Calculated properties

mBJ run on Nb1 O6 Pb2 Sc1 (space group Pmm2, No. 25), +1% uniaxial strain along [010] finished: calculated energy band gap = 2.88 eV [experimental value: unstrained Nb1 O6 Pb2 Sc1 (alloy, Pm-3m): band gap 3.2 eV (optical absorption edge)]
HSE06 hybrid DFT run on Cd1 Se1 Te1 Zn1 (space group R3m, No. 160) finished: calculated energy band gap = 1.68 eV
HSE03 run on HfO2, sheet finished: calculated energy band gap = 6.24 eV
GFN1-xTB (tight binding) run on Nb1 O8 Ti3 (space group P2/m, No. 10), +1.5% biaxial strain in the (100) plane finished: calculated energy band gap = 0.00 eV
GGA-PBE run on ZnBi2O6 (space group P42/mnm), +3% biaxial strain in the (001) plane, other dimensions held finished: calculated energy band gap = 0.00 eV [experimental value: ZnBi2O6 (P42/mnm): band gap 1.8 eV (approximate, n-type conducting)]
GW (G0W0 from PBEsol) run on SnPtS4 (space group P-3m1) finished: calculated energy band gap = 1.14 eV
PBE0@PBE run on Ge3 N8 Si1 Sn2 (space group Pm, No. 6), +2% biaxial strain in the (001) plane, other dimensions held finished: calculated energy band gap = 2.87 eV
GGA-PBE run on O6 Pb2 Ti1 Zr1 (space group P4/mmm, No. 123), at 10 GPa finished: calculated energy band gap = 2.29 eV
PBE0 run on Sr2ZrTiO6 (space group P4mm), at 6 GPa finished: calculated energy band gap = 4.88 eV
GGA-PBE run on Co8 Fe2 Mn1 Ni1 (space group Cmm2, No. 35) finished: calculated energy band gap = 0.00 eV
GGA-PBEsol run on Hg2 Pt1 (space group P4/mmm, No. 123), +1.5% uniaxial strain along [110] finished: calculated energy band gap = 0.00 eV
rev-vdW-DF2 run on rutile TiO2 finished: calculated energy band gap = 1.78 eV [experimental value: band gap 3.0 eV (rutile, bulk)]